Simulation summary

Compound & Space group & Functional & Result & measured \\
\hline
rhombohedral SiS$_2$F$_{12}$ & R$\bar{3}$ & hybrid DFT (HSE06) & calculated minimum direct energy gap 7.44 eV & - \\
orthorhombic Ba$_3$SiO & Pnma & hybrid DFT (HSE06) & calculated minimum direct energy gap 0.60 eV; calculated band gap with SOC 0.60 eV & band gap = 0.62 eV (orthorhombic inverse perovskite, ceramic, 300 K, diffuse reflectance) \\
monoclinic NaLa$_2$FeO$_6$ & P2$_1$/c & hybrid DFT (HSE06) & calculated minimum direct energy gap 2.97 eV & - \\
In2P2O7 & P21/c & hybrid DFT (HSE06) & calculated minimum direct energy gap 4.79 eV; calculated band gap with SOC 4.75 eV & - \\
monoclinic NaAgAl$_2$F$_8$ & P2$_1$/m & DFT (r2SCAN) & calculated minimum direct energy gap 3.68 eV; calculated band gap with SOC 3.61 eV & - \\
orthorhombic RuOsTe$_4$ & P2$_1$2$_1$2$_1$ & hybrid DFT (HSE06) & calculated minimum direct energy gap 1.16 eV; calculated band gap with SOC 1.12 eV & - \\
tetragonal indium phosphate & I4$_1$/amd & hybrid DFT (HSE06) & calculated minimum direct energy gap 5.14 eV; volumetric mass density 5.27 g cm⁻³ & InPO4 (orthorhombic, Cmcm): density = 4.828 g/cm³ \\
rhombohedral scandium aluminate & R3c & DFT (r2SCAN) & calculated minimum direct energy gap 5.38 eV & - \\
Ba4Zn4Ge19 & I-43m & hybrid DFT (HSE06) & calculated minimum direct energy gap 0.57 eV; calculated band gap with SOC 0.54 eV & - \\
orthorhombic Si$_3$Se$_2$S$_4$ & Ibam & hybrid DFT (HSE06) & calculated minimum direct energy gap 3.18 eV; calculated band gap with SOC 3.09 eV & - \\
tetragonal Sr$_4$Sb$_2$O & I$\bar{4}$2d & hybrid DFT (HSE06) & calculated minimum direct energy gap 1.12 eV & - \\
orthorhombic TlAgCd$_2$Se$_4$ & Pmn2$_1$ & hybrid DFT (HSE06) & calculated minimum direct energy gap 0.74 eV; calculated band gap with SOC 0.64 eV & - \\
cubic Mn$_2$FeH$_6$ & Fm$\bar{3}$m & hybrid DFT (HSE06) & calculated minimum direct energy gap 3.82 eV & - \\
tetragonal Ag$_2$BeSiSe$_4$ & I$\bar{4}$ & hybrid DFT (HSE06) & calculated minimum direct energy gap 2.48 eV; calculated band gap with SOC 2.43 eV & - \\
orthorhombic AgGaTeSe & I2$_1$2$_1$2$_1$ & hybrid DFT (HSE06) & calculated minimum direct energy gap 1.32 eV; calculated band gap with SOC 1.13 eV & - \\
tetragonal Mg$_3$ZnS$_4$ & I$\bar{4}$2m & HSEsol & calculated minimum direct energy gap 4.12 eV; volumetric mass density 2.56 g cm⁻³; E$_{hull}$ (compound itself excluded from the hull) 56 meV/atom & - \\
monoclinic InReO$_4$ & C2/c & DFT (r2SCAN) & calculated minimum direct energy gap 1.97 eV & - \\
hexagonal K$_2$HfO$_3$ & P6$_3$/mcm & hybrid DFT (HSE06) & calculated minimum direct energy gap 5.79 eV & - \\
alpha-beryllium bromide & - & HSE06+D3 & calculated minimum direct energy gap 6.66 eV; volumetric mass density 3.62 g cm⁻³; E$_{hull}$ (compound itself excluded from the hull) -1089 meV/atom & density = 3.465 g/cm³ (orthorhombic, 298 K) \\
orthorhombic Zn$_3$Ga$_8$O$_3$N$_8$HF & Pmn2$_1$ & HSE06+D3 & calculated minimum direct energy gap 2.41 eV; calculated band gap with SOC 2.41 eV; E$_{hull}$ (compound itself excluded from the hull) 42 meV/atom & - \\
rhombohedral ZnAlAsS & R3m & hybrid DFT (HSE06) & calculated minimum direct energy gap 2.27 eV; calculated band gap with SOC 2.17 eV & - \\
tetragonal Na$_2$InGaTe$_4$ & I$\bar{4}$ & HSE06+D3 & calculated minimum direct energy gap 2.29 eV; calculated band gap with SOC 2.10 eV; volumetric mass density 4.67 g cm⁻³; E$_{hull}$ (compound itself excluded from the hull) 64 meV/atom & - \\
Lu17Al15O48 & R-3 & hybrid DFT (HSE06) & calculated minimum direct energy gap 6.03 eV; calculated band gap with SOC 6.00 eV & - \\
monoclinic aluminum telluride & Cc & hybrid DFT (HSE06) & calculated minimum direct energy gap 2.26 eV & Al2Te3 (hexagonal, P63mc): band gap = 2.3 eV \\
hexagonal tantala & P6/mmm & hybrid DFT (HSE06) & calculated minimum direct energy gap 4.50 eV; calculated band gap with SOC 3.84 eV; volumetric mass density 5.09 g cm⁻³; E$_{hull}$ (compound itself excluded from the hull) 94 meV/atom & Ta2O5 (Amm2): band gap = 4.0 eV (powder, diffuse reflectance); Ta2O5 (phase not stated): band gap = 4.0 eV, density = 7.93 g/cm³ (298 K) \\
CsZnScSe2S & Cmcm & hybrid DFT (HSE06) & calculated minimum direct energy gap 2.80 eV; calculated band gap with SOC 2.69 eV & - \\
rhombohedral CsScSe$_2$ & R$\bar{3}$m & hybrid DFT (HSE06) & calculated minimum direct energy gap 2.93 eV; calculated band gap with SOC 2.01 eV & - \\
LiMg2AlTe4 & I-42m & hybrid DFT (HSE06) & calculated minimum direct energy gap 3.32 eV; calculated band gap with SOC 3.06 eV & - \\
cubic BaTcO$_3$ & Pm$\bar{3}$m & hybrid DFT (HSE06) & calculated minimum direct energy gap 2.75 eV & - \\
tetragonal ZnIn$_2$SnAs$_4$ & I$\bar{4}$2m & hybrid DFT (HSE06) & calculated minimum direct energy gap 0.49 eV; calculated band gap with SOC 0.37 eV; volumetric mass density 5.49 g cm⁻³; E$_{hull}$ (compound itself excluded from the hull) 6 meV/atom & - \\
cubic Sr$_4$Zn$_3$Si$_3$O$_{13}$ & P$\bar{4}$3n & hybrid DFT (HSE06) & calculated minimum direct energy gap 4.85 eV & - \\
monoclinic YSO & P2$_1$/c & hybrid DFT (HSE06) & calculated minimum direct energy gap 6.72 eV; calculated band gap with SOC 6.54 eV; volumetric mass density 4.76 g cm⁻³; E$_{hull}$ (compound itself excluded from the hull) 24 meV/atom & Y2SiO5 (C2/c): optical gap = 6.69 eV (8 K), density = 4.54 g/cm³ \\